First-principles data

[r2SCAN] WMnCo2P2 (Pmn21), (100) surface, 7.1 Å film (remark: doubtful: it includes the strain energy of another functional's geometry): surface formation energy = 2.4 J/m²
[LDA] Cu₄Ge₂Hf₃ (P6̄2m), neutral C in an interstitial position (Cᵢ), 27-site supercell: greatest distance moved by any host atom = 0.276 Å
[rSCAN] Ga3P2Sb (P3m1), (11-20) surface, 7.9 Å film: computed minimum direct energy gap = 1.484 eV [observed: Ga3P2Sb (alloy, F-43m): band gap = 1.7 eV (film, spectroscopic ellipsometry)]
[r2SCAN] NaCl-type AlAs, (001) facet, 5.2 Å thin film: computed energy gap = 0.0 eV [observed: bulk AlAs (zincblende, F-43m): band gap = 2.15 eV (300 K, indirect)]
[PBEsol] GaO₃Y (R32): elastic stiffness coefficient c44 = 59.49 GPa, maximum phonon frequency at Γ (simulation cell) = 629.6 cm⁻¹, ν_H = 0.335, aggregate compressional wave velocity V_P = 6.717 km s⁻¹, v_t (polycrystal) = 3.344 km s⁻¹, elastic Debye temperature θ_D = 488.0 K
[PBE] InN₃ScY (Imm2), Hg at the In position (Hg(In)), (100)-oriented, in-plane biaxial strain of -1%, 1 of 5 sites doped (remark: doubtful: the moment doesn't fit the electron count, so bands are partly filled on this k-mesh): computed largest energy gap near the Fermi level = 0.502 eV, computed energy gap between occupied and unoccupied states = 0.000 eV
[r2SCAN] GaHf₂Sb₃ (P4̄m2), neutral Sb on the Hf site (Sb(Hf)), 24-site supercell: avg. 1NN radial relaxation around the defect (+ outward, − inward) = 0.110 Å, greatest distance moved by any host atom = 0.236 Å
[LDA] ordered Sn₀.₅Ge₀.₅Sb₂Se₄, 2D sheet: computed energy gap between occupied and unoccupied states = 0.000 eV